Simulation summary

## NaCl-type tin monoselenide
DFT (PBEsol) results
volume: 26 Å³ per atom
observed: volume 27.27 Å³/atom (diffraction)

## BaSrCd2 (Fm-3m)
DFT (PBE) results
energy of mixing from SrCd and BaCd in the Pm-3m structure: 4.023 meV/atom
Poisson's ratio (Hill average): 0.246
longitudinal speed of sound in a polycrystal: 2.784 km/s
transverse speed of sound in a polycrystal: 1.615 km/s
elastic Debye temperature: 161.1 K

## ZnCdGeSiO6 (R3)
DFT (r2SCAN) results
lattice constant a: 4.953 Å
lattice constant c: 14.43 Å

## sphalerite (zinc sulphide), (110)-oriented surface, 3.9 Å film
DFT (LDA) results
remark: doubtful: it includes the strain energy of another functional's geometry
surface energy: 0.5 J/m²

## Ta2GaAl(110) slab (Pmmm), 9.3 Å film
DFT (PBE) results
density of states within about 0.2 eV of the Fermi level: 0.583 states/eV per atom

## AgCu6 (C2/m)
PET-OMAD-S (machine-learned potential) results
remark: without LO-TO splitting
highest zone-center phonon frequency: 231 cm⁻¹

## sulvanite-type Cu3TaS4 (P-43m), neutral F interstitial, 32-atom cell
DFT (r2SCAN) results
largest shift of a host atom: 0.126 Å

## SnSiC2 (P-4m2)
vdW-DF-cx results
elastic Debye temperature: 652.7 K

## Ge3C (R3m), (11-20) surface, 7.3 Å film
DFT (PBE) results
remark: doubtful: the gap is so narrow that the bands may be crossed or inverted
calculated band gap: 0.0 eV

## KNaH2(110) slab (P4/mmm), 10.3 Å film
DFT (PBEsol) results
electron affinity: 1.0 eV

## Hf3TiN4 (Pm-3m), neutral Hf vacancy, 32-atom cell
DFT (PBEsol) results
density of states within about 0.4 eV of the Fermi level: 0.349 states/eV per atom

## antimonselite (antimony triselenide), 2D sheet, 1 layer
SevenNet-0+D3(BJ) (machine-learned potential) results
formation energy: -0.2 eV per atom

## GeSc2Te4(100) slab (I-4m2), 5.9 Å film
DFT (PBEsol) results
ionization potential: 5.1 eV

## rock-salt PbTe (Fm-3m), (001) surface, 9.8 Å film
hybrid DFT (HSE06) results
calculated band gap: 1.3 eV
observed: bulk PbTe (rock salt, Fm-3m): band gap 0.19 eV (4 K, earlier experiment)

## W2PtAl5 (P4/mmm)
DFT (PBEsol) results
remark: doubtful: the average over energy may be far from the value at the Fermi level itself, and can even change the other way
density of states within about 0.4 eV of the Fermi level: 0.499 states/eV per atom

## Nb2Ti2CN3 (I4/mmm)
MACE-MPA-0 (machine-learned potential) results
volume: 10 Å³ per atom

## lutetium nickel borocarbide (I4/mmm), V_C^0, 30-atom cell, from the pure elements
DFT (LDA) results
formation energy: 0.9 eV

## HfZr3Ge4Si4 (C222)
DFT (PBEsol) results
volume: 17 Å³ per atom

## Zn2SSe (R3m)
PBE+D3(BJ) results
calculated widest gap near the Fermi level: 1.554 eV
calculated gap between filled and empty levels: 1.554 eV

## TaWS3Te (P3m1), V substituting for Ta, 1 in 4
r2SCAN+D3(BJ) results
lattice constant a: 3.320 Å
lattice constant c: 12.59 Å
mean distance from the doped site to its 6 nearest neighbours: 2.394 Å
change in volume per atom: -1.327 %

## MgZn3S4 (P3m1), As_S (site 2 of 4), 6.25% As
DFT (r2SCAN) results
remark: doubtful: the moment doesn't fit the electron count, so bands are partly filled on this k-mesh
net spin moment of the cell: 0.779 μB
largest spin moment on one atom: 0.223 μB

## AuCrO2 (C2/m), V_Cr^0, 32-atom cell
DFT (LDA) results
net spin moment of the cell: 2.024 μB
largest spin moment on one atom: 2.177 μB

## willemite-II silicon nitride
DFT (PBE) results
calculated widest gap near the Fermi level: 4.113 eV
calculated gap between filled and empty levels: 4.113 eV
observed: Si3N4 (amorphous): band gap 5.0 eV (stoichiometric)

## chlorargyrite (silver chloride), (001)-oriented surface, 10.9 Å film
DFT (r2SCAN) results
ionization potential: 5.8 eV
observed: AgCl (Fm-3m): ionisation energy 7.55 eV (UPS)